Simulation summary

Calculations on Ti2Bi2N (P-3m1) with DFT (r2SCAN) yield a mean atomic volume of 20.4 Å3/atom.
With hybrid DFT (HSE06), we obtain for KGe2N3 (Cmc21) a mean atomic volume of 13.0 Å3/atom.
With DFT (r2SCAN), we obtain for GdH6Os (P2/c, No. 13) a mean atomic volume of 8.5 Å3/atom.
Experimentally, HRb (Fm-3m) has a volume of 27.35 Å³/atom (298 K, diffraction). With r2SCAN+rVV10, we obtain for B2 HRb a mean atomic volume of 22.0 Å3/atom.
Calculations on Ba2CaLaBi3 (P213) with DFT (r2SCAN) yield a mean atomic volume of 38.9 Å3/atom.
In experiments on Cs2S2 (Immm), the volume is 43.97 Å³/atom (diffraction). With DFT (r2SCAN), we obtain for Cs2S2 (Immm, No. 71) a mean atomic volume of 43.1 Å3/atom.
Calculations on AuCrS4 (P2/m) with hybrid DFT (HSE06) yield a mean atomic volume of 19.6 Å3/atom.
With r2SCAN+rVV10, we obtain for F6HgPd (R-3, No. 148) a mean atomic volume of 13.4 Å3/atom.